Simulation summary

At the rev-vdW-DF2 level, GeBiSb₃Te₇ in P3m1, No. 156 shows a calculated band gap of 0.2 eV.
At the r²SCAN level, Zr₂CSi in Pmmn, No. 59 (at 4.5 gigapascals) shows a calculated band gap of 0.0 eV.
At the PBE level, Ni₃Al₄ intermetallic in C2/m, No. 12 (uniaxially strained by -1% along [001]) shows a calculated band gap of 0.0 eV.
At the GW (G0W0@PBE) level, ScN in P63/mmc (+1.5% biaxial strain in the (0001) plane) shows a calculated band gap of 1.6 eV. In the lab, unstrained ScN (rock salt, Fm-3m) shows a band gap of 1.2 eV (ARPES).
According to PBE, a two-dimensional crystal of scandium indium selenide (ScInSe₃) has a calculated band gap of 0.7 eV.
At the LDA level, gallium aluminum arsenide (GaAl₅As₆) in Pm, No. 6 shows a calculated band gap of 1.4 eV.
At the PBE+D3(BJ) level, WMoS4 in Pm (+2.4% biaxial strain in the (001) plane) shows a calculated band gap of 0.0 eV. Experiment gives unstrained WMoS4 (alloy, P63/mmc) a band gap of 1.4 eV (photoluminescence at ambient conditions).
According to PBEsol, LiSrGaP2 in I-4m2 (+2% uniaxial strain along [110]) has a calculated band gap of 0.6 eV.
At the PBE0 level, ordered TlGaS₀.₇₅Se₁.₂₅ in P3m1, No. 156 shows a calculated band gap of 1.3 eV.
At the r²SCAN level, scheelite strontium tungsten oxide shows a calculated band gap of 4.8 eV.
At the HSE06@PBE level, cubic perovskite lead metastannate in Pm-3m, No. 221 shows a calculated band gap of 3.4 eV. In the lab, PbSnO3 (Fd-3m) shows a band gap of 2.8 eV (powder, UV-vis diffuse reflectance).
According to PBEsol, a two-dimensional crystal of Bi₂SSeTe has a calculated band gap of 1.2 eV.
According to PBE+U, ordered Sn₀.₅Si₀.₅O₂ in I-4, No. 82 has a calculated band gap of 3.1 eV.
At the PBE level, SrNbO₂Te in P4/mmm, No. 123 shows a calculated band gap of 0.0 eV.
At the PW91 level, ordered In₀.₅Sc₀.₅N in P3m1, No. 156 (keeping the InGaN₂ lattice) shows a calculated band gap of 1.8 eV.
According to HSEsol, KAs4O6I in P6/mmm has a calculated band gap of 3.5 eV.
At the MS2 level, CuBr (copper monobromide) in Pa-3, No. 205 shows a calculated band gap of 0.3 eV. Experiment gives CuBr (F-43m) a band gap of 2.94 eV (298 K).
According to PBE, lead silicide (Pb₃Si₅) in Pmm2, No. 25 (uniaxially strained by -0.5% along [100]) has a calculated band gap of 0.0 eV.
According to HSEsol, Sn2SeTe in P4/mmm has a calculated band gap of 0.0 eV.
At the PBE level, IrCo2Ni in R-3m (remark: not the ground state) shows a calculated band gap of 0.0 eV.
According to PBEsol, ordered CoAgIn₁.₅Al₁.₅ in Pm, No. 6 (-4.5% (001) biaxial strain, out-of-plane dimension fixed) has a calculated band gap of 0.0 eV.
At the revPBE level, beta-trisilicon tetranitride (P63/m starting geometry) shows a calculated band gap of 4.3 eV. Experiment gives Si3N4 (amorphous) a band gap of 5.0 eV (298 K).
At the PBEsol level, NaH in Fm-3m (+2.4% uniaxial strain along [001], other dimensions held) shows a calculated band gap of 3.5 eV.
According to PBEsol, titanium vanadium niobium oxide (TiV₂NbO₈) in C2/m, No. 12 (+1.6% isotropic strain within the (010) plane) has a calculated band gap of 0.0 eV.